First-principles data

In experiments on Mg0.25Zn0.75O (alloy, wurtzite, P63mc), the band gap is 3.8 eV (film, 300 K, optical absorption). With WC, we obtain for Mg1 O4 Zn3 in Amm2 (uniaxially strained by -3% along [010]) a computed direct gap Eg,dir of 1.180 eV.